{"formula": "InTe", "case": "2D form", "xc": "PBEsol+D3(BJ)", "remark": "doubtful", "harmonic average of the effective mass of holes over crystal directions [m_0]": 5.179}
{"formula": "HfZr2SiO8", "sg": "I-4, No. 82", "xc": "PBE", "cell volume per atom [Å³/atom]": 11}
{"formula": "ScRuAl2O6", "sg": "R3, No. 146", "xc": "PET-OMat-S (machine-learned potential)", "cell volume per atom [Å³/atom]": 10}
{"formula": "ZrSi4C5", "sg": "R3m, No. 160", "xc": "PBE", "theoretical band gap Eg [eV]": 0.8}
{"formula": "PtZn", "sg": "R-3m, No. 166", "xc": "r2SCAN", "theoretical band gap Eg [eV]": 0.0}
{"formula": "ordered PtS1.5Se0.5", "sg": "P3m1, No. 156", "case": "pressurized to 1 GPa", "xc": "HSE06@PBE", "theoretical band gap Eg [eV]": 0.6}
{"formula": "FeCoNi", "sg": "I4mm, No. 107", "xc": "PBE", "net spin moment [Bohr magnetons per atom]": 1.6, "experiment": "Fe0.333Co0.333Ni0.333 (alloy, Fm-3m): saturation moment per atom 1.702 μB (5 K, SQUID magnetometry)"}
{"formula": "Si5C3Ge2", "sg": "R3m", "xc": "PBE", "cell volume per atom [Å³/atom]": 14}
{"formula": "LiBiO3", "sg": "R-3c", "xc": "MACE-MPA-0 (machine-learned potential)", "second-order elastic constant C44 [GPa]": 55.79}
{"formula": "ZrWS2Se2", "case": "2D form", "xc": "PBE", "remark": "doubtful", "average DOS within approximately ±0.2 eV of the Fermi level [states/eV per atom]": 0.494}
{"formula": "ordered AlAs0.4Sb0.6", "sg": "I-4m2, No. 119", "xc": "PBE+D3(BJ)", "electron effective mass m* [m_0]": 0.15}
{"formula": "ZrPCl", "sg": "P3m1, No. 156", "xc": "PBE+D3(BJ)", "electron effective mass m* [m_0]": 1.14}
{"formula": "Si4C", "sg": "Cm", "case": "+1% biaxial strain in the (0001) plane", "xc": "r2SCAN", "average DOS within approximately ±0.2 eV of the Fermi level [states/eV per atom]": 0.079}
{"formula": "TaTi2Al6", "sg": "C222, No. 21", "case": "pressurized to 5 GPa", "xc": "r2SCAN", "lattice parameter a [Å]": 4.938, "unit-cell parameter b [Å]": 8.424, "cell length c [Å]": 6.898, "ρ [g/cm³]": 5.077, "mean distance to the closest neighbouring atom [Å]": 2.680, "shortest Ta–X distance (X in the first shell) [Å]": 2.687}
{"formula": "Sr2HfZrO6", "sg": "I4/m, No. 87", "case": "(001) biaxial strain, ε∥ = +1.6%, ε⊥ = 0", "xc": "PBEsol", "mean distance to the closest neighbouring atom [Å]": 2.190, "shortest Zr–X distance (X in the first shell) [Å]": 2.082, "longest Zr–neighbour distance in the first coordination sphere [Å]": 2.112}
{"formula": "rutile TiO2", "sg": "P42/mnm", "xc": "vdW-DF", "harmonic average of the effective mass of holes over crystal directions [m_0]": 3.094, "experiment": "TiO2 (anatase, I41/amd): hole mass 0.8 m_e"}
{"formula": "dhcp Pd", "xc": "MACE-MPA-0 (machine-learned potential)", "modulus of rigidity (Hill average) [GPa]": 46.20, "E_Hill [GPa]": 125.0, "second-order elastic constant C11 [GPa]": 206.7, "second-order elastic constant C12 [GPa]": 125.5, "second-order elastic constant C13 [GPa]": 90.74, "second-order elastic constant C33 [GPa]": 247.0, "experiment": "Pd (Fm-3m): shear modulus 43 GPa (polycrystal, coarse-grained, fully dense); Pd (fcc, Fm-3m): Young's modulus 121 GPa (293 K, dynamic)"}
{"formula": "In2Ga3P2As3", "sg": "Imm2, No. 44", "case": "-4.5% uniaxial deformation along [001], cell otherwise fixed", "xc": "PBEsol", "mean distance to the closest neighbouring atom [Å]": 2.413, "shortest Ga–X distance (X in the first shell) [Å]": 2.363, "longest Ga–neighbour distance in the first coordination sphere [Å]": 2.427}
{"formula": "CoPt3Si8", "sg": "Cmmm, No. 65", "xc": "MACE-MPA-0 (machine-learned potential)", "modulus of rigidity (Hill average) [GPa]": 30.69, "E_Hill [GPa]": 86.24}
{"formula": "tetragonal BaTiO3", "case": "+1.5% (100) biaxial strain", "xc": "rigid-ion Morse (force field)", "remark": "doubtful; without LO-TO splitting", "highest phonon wavenumber at q = 0 (without LO–TO splitting) [cm⁻¹]": 644, "experiment": "unstrained BaTiO3 (tetragonal perovskite, P4mm): highest zone-centre phonon 520 cm⁻¹ (powder, 300 K, Raman spectroscopy)"}
{"formula": "Cs2GeCl6", "sg": "Fm-3m", "case": "-2.25% biaxial strain in the (001) plane, other dimensions held", "xc": "PBE", "E_strain [meV atom⁻¹]": 2.915, "avg. in-plane stress (+ = tension) [GPa]": -0.686}
{"formula": "Cd2Sn2S3Se", "sg": "Cm, No. 8", "xc": "PBEsol", "remark": "doubtful: the gap is so narrow that the bands may be crossed or inverted", "theoretical band gap Eg [eV]": 0.1}
{"formula": "MnAl2Te4", "sg": "Fmm2, No. 42", "case": "(001) biaxial strain, ε∥ = -2.4%, ε⊥ = 0", "xc": "PBEsol", "theoretical band gap Eg [eV]": 0.2}
{"formula": "epsilon-Cu3Sb", "sg": "Pmmn", "xc": "MACE-MPA-0 (machine-learned potential)", "cell volume per atom [Å³/atom]": 15}